| Formula | Space group | System | Theory | Result | expt. |
|---|---|---|---|---|---|
| LaOs$_{2}$B$_{2}$ | Fddd, #70 | - | DFT-r2SCAN | cell parameter a 6.585 Å; b lattice parameter 9.178 Å; lattice parameter c 10.18 Å | - |
| CoAuSn$_{6}$ | R$\bar{3}$, #148 | - | DFT-r2SCAN | cell parameter a 6.404 Å; lattice parameter c 16.18 Å | - |
| Hf$_{2}$TaS$_{4}$Te$_{2}$ | P3m1, #156 | - | r2SCAN+D3(BJ) | cell parameter a 3.640 Å; lattice parameter c 18.71 Å | - |
| YMn2GeSi | #107 | - | DFT-PBEsol | cell parameter a 3.864 Å; lattice parameter c 10.44 Å; crystal density 6.382 g/cc; nearest-neighbor distance averaged over all atoms 2.475 Å; minimum nearest-neighbour distance 2.323 Å | - |
| CdZn2SSe2 | I-4m2 | P substituting for Se, 1 in 10 | DFT-r2SCAN | cell parameter a 3.993 Å; lattice parameter c 17.51 Å; doped-site bond distance d$_{avg}$, averaged over the 4 nearest neighbours 2.431 Å; atomic volume change ΔΩ/Ω$_{0}$ -0.902 % | - |
| ordered AlAs$_{0.6}$Sb$_{0.4}$ | Cm, #8 | - | DFT-r2SCAN | cell parameter a 13.76 Å; b lattice parameter 4.156 Å; lattice parameter c 10.19 Å | - |
| Ba3HfSn2O9 | P-3m1 | Bi substituting for Sn, 25% Bi | DFT-r2SCAN | cell parameter a 5.918 Å; lattice parameter c 7.265 Å; doped-site bond distance d$_{avg}$, averaged over the 6 nearest neighbours 2.189 Å; atomic volume change ΔΩ/Ω$_{0}$ 3.087 % | - |
| ordered Sc$_{0.5}$In$_{0.5}$N | P3m1, #156 | calcium-for-scandium substitution (site 2 of 2), site fraction 1/8 | DFT-r2SCAN | cell parameter a 3.567 Å; lattice parameter c 11.00 Å; doped-site bond distance d$_{avg}$, averaged over the 4 nearest neighbours 2.290 Å; atomic volume change ΔΩ/Ω$_{0}$ 2.041 % | - |
| Hf3S3Se2Te | Cm | - | r2SCAN+rVV10 | cell parameter a 18.76 Å; b lattice parameter 3.625 Å; lattice parameter c 6.921 Å; crystal density 6.827 g/cc; nearest-neighbor distance averaged over all atoms 2.595 Å; angle β between the conventional lattice vectors a and c 108.5 ° | - |
| anti-ThCr2Si2-type Gd$_{2}$BiO$_{2}$ | - | cerium-for-gadolinium substitution, 10% Ce substitution | DFT-PBEsol | cell parameter a 3.883 Å; lattice parameter c 13.32 Å; doped-site bond distance d$_{avg}$, averaged over the 4 nearest neighbours 2.245 Å; atomic volume change ΔΩ/Ω$_{0}$ -0.667 % | - |
| Ba2Ca2PBiO | I4mm | Sr substituting for Ba (6-fold site), 1 in 10 | DFT-r2SCAN | cell parameter a 4.778 Å; lattice parameter c 17.50 Å; doped-site bond distance d$_{avg}$, averaged over the 6 nearest neighbours 3.330 Å; atomic volume change ΔΩ/Ω$_{0}$ -0.629 % | - |
| silver tetrachloroaurate | C2/c, #15 | - | HSE06+D3 | cell parameter a 12.66 Å; b lattice parameter 4.214 Å; lattice parameter c 13.13 Å; crystal density 4.820 g/cc; nearest-neighbor distance averaged over all atoms 2.362 Å; angle β between the conventional lattice vectors a and c 118.5 ° | b = 4.101 Å (on the paper's own axes) |
| BaPdAg$_{2}$In$_{4}$ | R$\bar{3}$m, #166 | copper-for-palladium substitution, site fraction 1/4 | DFT-r2SCAN | cell parameter a 4.681 Å; lattice parameter c 31.10 Å; doped-site bond distance d$_{avg}$, averaged over the 8 nearest neighbours 2.872 Å; atomic volume change ΔΩ/Ω$_{0}$ -0.195 % | - |
| CrCo$_{2}$Ga | Fm$\bar{3}$m, #225 | silicon-for-gallium substitution, site fraction 1/8 | DFT-r2SCAN | cell parameter a 5.662 Å; doped-site bond distance d$_{avg}$, averaged over the 8 nearest neighbours 2.393 Å; atomic volume change ΔΩ/Ω$_{0}$ -0.611 % | - |
| Sc$_{5}$Si$_{6}$ | P2/m, #10 | - | DFT-r2SCAN | cell parameter a 3.701 Å; b lattice parameter 3.942 Å; lattice parameter c 13.52 Å | - |
| La$_{2}$Co$_{5}$B$_{4}$ | Fmmm, #69 | platinum-for-cobalt substitution (site 1 of 3), site fraction 1/15 | DFT-r2SCAN | cell parameter a 5.182 Å; b lattice parameter 9.749 Å; lattice parameter c 10.62 Å; doped-site bond distance d$_{avg}$, averaged over the 4 nearest neighbours 2.198 Å; atomic volume change ΔΩ/Ω$_{0}$ 1.928 % | - |
| Ti$_{3}$Pd$_{5}$ | P4/mmm, #123 | lead-for-titanium substitution (next to 10 Pd and 4 Ti), site fraction 1/12 | DFT-r2SCAN | cell parameter a 3.295 Å; lattice parameter c 11.48 Å; doped-site bond distance d$_{avg}$, averaged over the 14 nearest neighbours 2.986 Å; atomic volume change ΔΩ/Ω$_{0}$ 1.565 % | - |
| magnesium metasilicate ilmenite | - | chromium-for-magnesium substitution, site fraction 1/8 | DFT-r2SCAN | cell parameter a 4.738 Å; lattice parameter c 13.65 Å; doped-site bond distance d$_{avg}$, averaged over the 6 nearest neighbours 2.126 Å; atomic volume change ΔΩ/Ω$_{0}$ 0.939 % | - |
| HfZrBi | I4mm, #107 | - | DFT-r2SCAN | cell parameter a 3.778 Å; lattice parameter c 9.750 Å | - |
| ordered Ga$_{0.125}$Al$_{0.875}$Sb | P3m1, #156 | indium-for-aluminum substitution (site 3 of 7), site fraction 1/21 | DFT-r2SCAN | cell parameter a 4.360 Å; lattice parameter c 28.75 Å; doped-site bond distance d$_{avg}$, averaged over the 4 nearest neighbours 2.804 Å; atomic volume change ΔΩ/Ω$_{0}$ 0.724 % | - |
| LiInI$_{4}$O$_{12}$ | - | two-dimensional (2D) nanosheet | DFT-r2SCAN | cell parameter a 4.845 Å; b lattice parameter 6.512 Å; vertical distance between the top and bottom atoms 7.026 Å | - |
| WTiSi$_{2}$C$_{4}$ | P3m1, #156 | tin-for-silicon substitution (site 2 of 2), 25% Sn substitution | DFT-r2SCAN | cell parameter a 3.223 Å; lattice parameter c 10.98 Å; doped-site bond distance d$_{avg}$, averaged over the 4 nearest neighbours 2.137 Å; atomic volume change ΔΩ/Ω$_{0}$ 5.804 % | - |
| epsilon-indium sulphide | - | palladium-for-indium substitution, 6.25% Pd substitution | DFT-r2SCAN | cell parameter a 6.577 Å; lattice parameter c 17.64 Å; doped-site bond distance d$_{avg}$, averaged over the 6 nearest neighbours 2.499 Å; atomic volume change ΔΩ/Ω$_{0}$ -1.280 % | - |
| Zr$_{3}$Pd$_{2}$Zn$_{7}$ | C2/m, #12 | yttrium-for-zirconium substitution (15-fold site), site fraction 1/9 | DFT-r2SCAN | cell parameter a 8.980 Å; b lattice parameter 5.183 Å; lattice parameter c 8.940 Å; doped-site bond distance d$_{avg}$, averaged over the 15 nearest neighbours 3.166 Å; atomic volume change ΔΩ/Ω$_{0}$ 1.254 % | - |